DFT results

BiSbS2I2 (Pmn21) / PBE+D3(BJ) / theoretical E_gap 1.6 eV
Cu2Al3, (010) film, about 9 Å thick ({331} on the underlying cubic axes), with Sn for the outermost Al / GGA-PBE / theoretical E_gap 0.0 eV
ZrAl3 (zirconium trialuminide), film, in (100) orientation,, with a thickness of about 8 Å / LDA (VWN) / theoretical E_gap 0.0 eV
wurtzite AlP (P63mc) / GW (G0W0 from PBEsol) / theoretical E_gap 2.7 eV; vs expt.: AlP (zincblende, F-43m): band gap 2.45 eV (298 K, indirect)
BaAg2SnSe4 (I222), (001) surface, 12.9 Å film / GGA-PBE / theoretical E_gap 0.6 eV; vs expt.: bulk BaAg2SnSe4 (orthorhombic, I222): band gap 1.42 eV
trigonal yttrium oxide fluoride (0001), slab thickness = 18.8 Å / HSE06@PBE / theoretical E_gap 6.4 eV; vs expt.: bulk YOF (R-3m): band gap 7.2 eV (powder)
baddeleyite-type TaNO / GGA-PBEsol / theoretical E_gap 1.8 eV; vs expt.: band gap 2.5 eV (approximate value)
Sr-Ag-Au compound SrAgAu4 (Cmmm) / GGA-PBE / theoretical E_gap 0.0 eV